Computed values

Q: What does DFT-r2SCAN give for CuAuRb2Se2 in C2/m?
A: The average volume per atom is 34.3 Å3/atom.

Task: estimate the DFT (LDA) result for Na2K4AsSb in P-6m2.
Answer: average volume per atom 32.2 Å3/atom

Q: What does DFT (LDA) give for CuPdLa2 in Amm2?
A: The average volume per atom is 23.5 Å3/atom.

Task: estimate the MACE-MPA-0 (machine-learned potential) result for SnCdCu2STe3 in Cm (at 1.5 GPa).
Answer: average volume per atom 27.7 Å3/atom

Q: What does DFT-PBEsol give for CrTa3 in Pm-3n?
A: The average volume per atom is 16.5 Å3/atom.

Task: estimate the DFT (LDA) result for Zn2Cu2SrBa in P-3m1.
Answer: average volume per atom 22.8 Å3/atom

Q: What does DFT-PBEsol give for Mg2AsP7 in P1?
A: The average volume per atom is 19.8 Å3/atom.

Task: estimate the DFT-r2SCAN result for Sr2SeTe in R3m.
Answer: average volume per atom 46.3 Å3/atom

Task: estimate the DFT (LDA) result for AgTi2ZrN in P4/mmm (+1% uniaxial strain along [110]).
Answer: average volume per atom 14.7 Å3/atom

Q: What does PET-MAD-S 1.6 (machine-learned potential) give for Rb2Al2SiGe in Amm2?
A: The average volume per atom is 30.4 Å3/atom.

Task: estimate the OFR2 result for GaZnZr4 in I422.
Answer: average volume per atom 19.7 Å3/atom

Experiment gives unstrained ZnCN2 (I-42d) a volume of 13.16 Å³/atom (293 K, diffraction).
Task: estimate the PET-OMAD-S+D3(BJ) (machine-learned potential) result for zinc cyanamide (ZnCN2) in I-42d (-1% uniaxial strain along [110]).
Answer: average volume per atom 12.6 Å3/atom

Task: estimate the PBEsol+D3 result for GaLaAlCa in F-43m.
Answer: average volume per atom 24.6 Å3/atom

Task: estimate the r2SCAN+D3(BJ)-ATM result for TaRb2FrO4 in I-42m (-2% biaxial strain in the (001) plane).
Answer: average volume per atom 23.4 Å3/atom

Task: estimate the vdW-DF-cx result for NbTl2NaSe4 in I-42m.
Answer: average volume per atom 28.8 Å3/atom

Task: estimate the DFT-HSE06 result for Sn2Pb3MgTe6 in P3m1.
Answer: average volume per atom 32.3 Å3/atom

Task: estimate the r2SCAN+rVV10 result for NbCa2O4 in I4/mmm.
Answer: average volume per atom 13.4 Å3/atom

Task: estimate the SevenNet-l3i5 (machine-learned potential) result for LuAuO2 in P63/mmc.
Answer: average volume per atom 15.9 Å3/atom

Task: estimate the PET-MAD-S 1.6 (machine-learned potential) result for zinc gallate spinel (at 3 GPa).
Answer: average volume per atom 10.2 Å3/atom

Q: What does DFT-PBEsol give for MgSc2Si2 in P4/mbm?
A: The average volume per atom is 18.2 Å3/atom.

Task: estimate the r2SCAN+SOC result for Bi6Ag3PtNi2 in R-3 (+0.5% biaxial strain in the (0001) plane).
Answer: average volume per atom 23.4 Å3/atom

Task: estimate the DFT-r2SCAN result for CuMgCa in I4mm.
Answer: average volume per atom 22.2 Å3/atom

Q: What does DFT-PBEsol give for Rb2K2HgP2 in R-3m?
A: The average volume per atom is 37.0 Å3/atom.

Task: estimate the vdW-DF-C09 result for NiO2F in C222_1.
Answer: average volume per atom 9.2 Å3/atom

Task: estimate the PET-MAD-S 1.6 (machine-learned potential) result for In3AlAs4 in R3m.
Answer: average volume per atom 27.0 Å3/atom

Task: estimate the DFT-HSE06 result for GaCuPdIr in F-43m (-1% biaxial strain in the (001) plane).
Answer: average volume per atom 13.4 Å3/atom

Q: What does DFT-r2SCAN give for Sn2GeSi2 in R-3m?
A: The average volume per atom is 26.2 Å3/atom.

Task: estimate the DFT-HSE06 result for Ir2HfLa in P4/mmm.
Answer: average volume per atom 19.8 Å3/atom

Q: What does DFT-PBEsol give for Sn3InLu2O6 in C2/m (-2% biaxial strain in the (010) plane)?
A: The average volume per atom is 15.9 Å3/atom.

Task: estimate the DFT-r2SCAN result for Cd3LiNaO4 in Cm.
Answer: average volume per atom 14.0 Å3/atom

Q: What does MACE-MPA-0 (machine-learned potential) give for NiCo3Mo2 in P-6m2?
A: The average volume per atom is 12.5 Å3/atom.

Q: What does LDA+SOC give for Cu2Mg2Ba3As4 in P-3m1?
A: The average volume per atom is 24.3 Å3/atom.